Simulation summary

Calculations on BeCu2GeS4 in Ama2 with hybrid DFT (HSE06) yield a cell volume per atom of 17.4 Å³/atom.
Calculations on trigonal Ti3W3CN5 in P3m1, #156 with DFT (LDA) yield a cell volume per atom of 9.6 Å³/atom.
With DFT-PBEsol, we obtain for orthorhombic Ru3Al2Si in Cmmm, #65 (+3% (100) biaxial strain) a cell volume per atom of 13.4 Å³/atom.
With DFT (r2SCAN), we obtain for tetragonal PbSn2ZnTe4 in P4mm, #99 (under an applied pressure of 6 GPa) a cell volume per atom of 27.8 Å³/atom.
With SevenNet-l3i5 (machine-learned potential), we obtain for orthorhombic ScHfAu4Si2 in Amm2, #38 (-1.6% (001) biaxial strain) a cell volume per atom of 17.6 Å³/atom.
With DFT (r2SCAN), we obtain for tetragonal Ca4CuO5 in I4/m, #87 a cell volume per atom of 13.0 Å³/atom.
In the lab, unstrained NbS (P-6m2) shows a volume of 15.55 Å³/atom (diffraction). Calculations on NbS in P-6m2 (+0.75% uniaxial strain along [1-100]) with r2SCAN+D3(BJ) yield a cell volume per atom of 15.4 Å³/atom.
With HSE06+D3, we obtain for In4Ga2Se5S in P3m1 (at 6 GPa) a cell volume per atom of 23.8 Å³/atom.
Calculations on tetragonal ordered Nb0.75Ta0.25Co in P4/mmm, #123 with DFT (r2SCAN) yield a cell volume per atom of 14.6 Å³/atom.
With DFT-PBEsol, we obtain for Zr4FeCo in I422 a cell volume per atom of 17.9 Å³/atom.
With DFT-PBEsol, we obtain for tetragonal LiSr2CuO4 in P4/mmm, #123 a cell volume per atom of 12.9 Å³/atom.
In experiments on Fe (Im-3m), the volume is 11.76 Å³/atom (298 K, diffraction). Calculations on bcc Fe in Im-3m, #229 (FM configuration) with DFT (r2SCAN) yield a cell volume per atom of 11.7 Å³/atom.
With PET-OMat-S (machine-learned potential), we obtain for orthorhombic CaPtAl2 in Cmcm, #63 a cell volume per atom of 20.2 Å³/atom.
Calculations on rhombohedral CaGe2P2 in R-3m, #166 (+0.8% (0001) biaxial strain) with DFT (r2SCAN) yield a cell volume per atom of 20.9 Å³/atom.
Experiment gives SrSnO3 (Pnma) at ambient pressure a volume of 13.13 Å³/atom (diffraction). Calculations on orthorhombic SrSnO3 in Imma, #74 (under an applied pressure of 2.5 GPa) with rigid-ion Morse (force field) yield a cell volume per atom of 13.2 Å³/atom.
Calculations on orthorhombic CrPt in Pmma, #51 with DFT (LDA) (remark: not the ground state; doubtful) yield a cell volume per atom of 12.8 Å³/atom.
With DFT (r2SCAN), we obtain for monoclinic Rb2TiBr4I2 in C2/m, #12 a cell volume per atom of 36.2 Å³/atom.
With EAM (force field), we obtain for monoclinic Co2Ag3Al2 in C2/m, #12 (remark: doubtful: it relaxed to a cell whose proportions differ from the given one's by over 8%) a cell volume per atom of 15.2 Å³/atom.
With DFT-PBEsol, we obtain for CaSn4Se5 in R-3m a cell volume per atom of 26.4 Å³/atom.
With DFT-PBEsol, we obtain for monoclinic Pd4In3Sn3 in P2/m, #10 a cell volume per atom of 20.2 Å³/atom.
With DFT (r2SCAN), we obtain for trigonal Ta2CN in P-3m1, #164 a cell volume per atom of 10.9 Å³/atom.
With r2SCAN-L, we obtain for BAl2P2As in P3m1 a cell volume per atom of 18.2 Å³/atom.
Calculations on tetragonal CuGa2AsSe2 in I-4m2, #119 with MS2 yield a cell volume per atom of 22.2 Å³/atom.
Calculations on hexagonal La2Cu2PbSn in P-6m2, #187 (-0.8% (0001) biaxial strain) with DFT-PBEsol yield a cell volume per atom of 24.3 Å³/atom.
Calculations on rhombohedral LiTaSe3 in R3c, #161 with DFT (r2SCAN) yield a cell volume per atom of 22.1 Å³/atom.
With PET-OMAD-S (machine-learned potential), we obtain for In5Al2N3Sb4 in R3m a cell volume per atom of 23.8 Å³/atom.
With hybrid DFT (HSE06), we obtain for monoclinic HgZn4S2Te3 in Cm, #8 (-2.25% (001) biaxial strain) a cell volume per atom of 25.6 Å³/atom.
Calculations on MgYNi4 in F-43m (+1% uniaxial strain along [110]) with DFT-PBEsol yield a cell volume per atom of 13.8 Å³/atom.
Experiment gives C3H5N9 (P-1) at ambient pressure a volume of 9.92 Å³/atom (150 K, diffraction). Calculations on triclinic C3H5N9 in P-1, #2 (under an applied pressure of 4.5 GPa) with rVV10 yield a cell volume per atom of 8.2 Å³/atom.
With mBEEF, we obtain for rhombohedral Li2CaAg2As2 in R-3m, #166 (+0.75% strain applied along the [0001] axis) a cell volume per atom of 18.9 Å³/atom.
With DFT (r2SCAN), we obtain for tetragonal Nb3W4Mo in I4/mmm, #139 (I4/mmm atomic arrangement with 50% mixed pairs) a cell volume per atom of 16.5 Å³/atom.
Calculations on tetragonal CHN in I4mm, #107 (under an applied pressure of 4 GPa) with MACE-MPA-0+D3(BJ) (machine-learned potential) yield a cell volume per atom of 9.1 Å³/atom.